Computed values

Measurements on unstrained Y2O3 (Ia-3) find a band gap of 5.6 eV (approximate). HSE06 gives monoclinic Y2O3 [C2/m, no. 12] (strained +3.38% in shear between [100] and [010]) a computed smallest direct gap of 5.819 eV.

PBEsol gives MgIrP [P-6m2, no. 187] a bulk modulus of 119 GPa.

PBEsol predicts that cristobalite-type AlPO4 [I-4, no. 82] has an energy relative to the Cmcm structure of -43.78 meV/atom.

HSE06 predicts that GaAl2P3 [I-4m2] (+2.4% uniaxial strain along [001], other dimensions held) has a computed smallest direct gap of 2.690 eV.

PBEsol predicts that MgLu2SiO6 [R-3, no. 148] has an elastic constant C44 of 59.01 GPa, a highest zone-centre vibration of the computed cell of 758.3 cm⁻¹, a Poisson's ratio (Hill average) of 0.291, a longitudinal speed of sound in a polycrystal of 5.575 km/s, a transverse speed of sound in a polycrystal of 3.028 km/s and an elastic Debye temperature of 465.5 K.

As measured, NiSi (Pnma) has a highest zone-centre phonon of 398 cm⁻¹ (film, Raman scattering at room temperature). PBEsol gives B20 NiSi [P2_13, no. 198] (remark: without LO-TO splitting) a highest zone-center phonon frequency of 385 cm-1.

PET-OMat-S (machine-learned potential) predicts that MgZrIrGa [F-43m, no. 216] (remark: without LO-TO splitting) has a highest zone-center phonon frequency of 298 cm-1.

HSE12 gives SrPtSb-type BaPtAs a computed band gap of 0.00 eV.

When LaTaO4 (Cmc21) is measured, the volume is 13.63 Å³/atom (diffraction). r2SCAN predicts that LaTaO4 [I41/amd] has a volume of 16.6 Å³/atom.

r2SCAN predicts that BaAuAl6 [P4/mmm, no. 123] has a formation energy of -0.35 eV/atom.

HSE06 predicts that NaK2TlBr4 [Cmmm, no. 65] has a computed band gap of 4.49 eV.

As measured, SiH3I (P21/c) at ambient pressure has a volume of 19.59 Å³/atom (diffraction). r2SCAN+D3(BJ) predicts that SiH3I [Pmn2_1, no. 31] (under an applied pressure of 4.5 GPa) has a volume of 14.6 Å³/atom.

PBEsol gives CsKNa2C4 [Pmm2] a mean electron effective mass of 1.03 m_e.

optB88-vdW predicts that NiAs-type ScTe [P6_3/mmc, no. 194] has a lowest optical phonon at the zone centre (negative if imaginary) of 116.3 cm⁻¹.

TM gives CaMn2As2 [P-3m1, no. 164] (+2% (0001) biaxial strain) (remark: not the ground state) a density of states within about 0.2 eV of the Fermi level of 0.722 states/eV per atom, a spin polarisation near the Fermi level of -21.13 % and a largest spin moment on one atom of 2.795 μB.

LDA predicts that Ti2IrSi3 [P4/mmm, no. 123] (in the Ru2IrSi3 lattice) has a density of states within about 0.2 eV of the Fermi level of 0.890 states/eV per atom.

SevenNet-l3i5 (machine-learned potential) predicts that Sr2CaInN3 [P4/mmm, no. 123] has a formation energy of -0.43 eV/atom.

AM05 gives ScHf2N3 [Immm, no. 71] a density of states within about 0.2 eV of the Fermi level of 0.248 states/eV per atom.

GAM predicts that Sc3ZnGa2 [P4/mmm, no. 123] has a density of states within about 0.2 eV of the Fermi level of 0.607 states/eV per atom.

r2SCAN gives Li3Ta2BiO9 [P-3m1] a formation energy of -2.21 eV/atom.

PBEsol gives Lu2S2Te [Immm, no. 71] (remark: doubtful) a mean electron effective mass of 0.55 m_e.

MACE-MPA-0 (machine-learned potential) gives antiperovskite Sr3SnO a volume of 27.5 Å³/atom.

r2SCAN+rVV10 gives MgB2GeO6 [R-3, no. 148] (biaxially strained by +4.5% in the (11-20) plane, cell otherwise fixed) an energy relative to the unstrained cell of 38.68 meV/atom and a mean in-plane stress, positive in tension of 14.16 GPa.

PET-MAD-S 1.6 (machine-learned potential) gives NbCu2 [Immm, no. 71] (remark: doubtful: it relaxed to a cell whose proportions differ from the given one's by over 8%) a formation energy of 0.08 eV/atom.

WC gives Zr3Pt3GeSi2 [Imm2, no. 44] a hole mass (harmonic mean over directions) of 0.459 m_e.

PBEsol gives IrO2 [P4_2/mnm, no. 136] (uniaxial [001] strain of +3%) a density of states within about 0.2 eV of the Fermi level of 0.475 states/eV per atom, a Drude plasma energy (mean over directions) of 3.890 eV, a Drude plasma energy (in the basal plane) of 4.148 eV, a Drude plasma energy (along c) of 3.315 eV, a resistivity times mean free path, ρλ (mean over directions) of 11.99 10⁻¹⁶ Ω m² and a resistivity times mean free path, ρλ (in the basal plane) of 10.96 10⁻¹⁶ Ω m².

WC gives Mo3As [Pm-3n, no. 223] a computed band gap of 0.00 eV.

r2SCAN gives Cd2Hg3STe4 [Cm, no. 8] a volume of 33.3 Å³/atom.

PBEsol gives YAgGe2S4 [P2/m, no. 10] a formation energy of -0.77 eV/atom.

TASK predicts that GaAlAsSb [P3m1] has a hole mass (harmonic mean over directions) of 0.207 m_e.

PBEsol predicts that Sr3BiBr3 [Pm-3m, no. 221] has a volume of 37.5 Å³/atom.

PBEsol predicts that Sc2AgSn [Fm-3m] has a bulk modulus of 86 GPa.